## triclinic C20H16Br4InS8Se8 [P-1]
r²SCAN+D3(BJ) results
maximum distance from In to its first-shell neighbors: 2.534 angstrom

## TiNi5As [P4/mmm]
MS2 results
calculated band gap: 0.00 eV

## Ti3Ni3Ge2Si [Imm2], on the lattice of Ti3Pt3Ge2Si
PBEsol results
calculated band gap: 0.56 eV

## cubic Ca6In2O [Fm-3m]
HSE03 results
calculated band gap: 0.00 eV

## monoclinic HfZrSiGe [P21/m]
PBEsol results
formation enthalpy: -0.89 eV atom⁻¹

## trigonal Eu2H3Cl [P-3m1]
r2SCAN results
largest local magnetic moment (spin contribution): 6.747 μ_B

## rhombohedral KCrSe2 [R-3m]
PBEsol results
mass per unit volume: 4.555 g cm⁻³
mean nearest-neighbour distance: 2.712 angstrom
unit-cell edge length a: 3.793 angstrom
unit-cell edge length c: 21.86 angstrom
⟨dNN⟩ (K site, 12-fold coordination): 3.500 angstrom
expt.: a = 3.806, c = 22.222 Å (295 K, powder X-ray diffraction)

## CTAS (Ca3Al3Si2TaO14)
r²SCAN-L results
remark: doubtful
electron band mass: 2.43 m₀

## CrB3 [R-3m], on the lattice of MoB3
LDA results
remark: doubtful: the average over energy may be far from the value at the Fermi level itself, and can even change the other way
density of states within about 0.2 eV of the Fermi energy: 0.392 states/eV per atom

## Cu2GeTe3 [Imm2]
HSE06 results
density of states within about 0.2 eV of the Fermi energy: 0.071 states/eV per atom

## rhombohedral ordered Cd0.5Hg0.5S [R3m], (10-10) in-plane biaxial strain of +1.5%, no out-of-plane cell relaxation
r2SCAN results
calculated band gap: 0.43 eV

## SrCaS2O8 [R-3], -0.8% uniaxial strain along [0001]
PBEsol results
V/N: 12.7 A^3/atom

## trigonal Ta5Nb [P-3m1]
PBEsol results
calculated band gap: 0.00 eV

## orthorhombic SnO [Pmn21], -1.5% biaxial strain parallel to (100)
HSE06+D3(BJ) results
V/N: 17.6 A^3/atom
expt.: unstrained SnO (P4/nmm): volume = 17.48 Å³/atom (diffraction)

## monoclinic Na2Co2TeO6
HSE06 results
magnetic moment per atom: 0.55 μB/atom

## tetragonal TiMnSe8 [P422]
LDA results
density of states within about 0.2 eV of the Fermi energy: 0.272 states/eV per atom
GH: 32.05 GPa
VRH-averaged elastic modulus E: 81.49 GPa
elastic constant C11: 135.5 GPa
elastic constant C12: 31.92 GPa
elastic constant C13: 17.27 GPa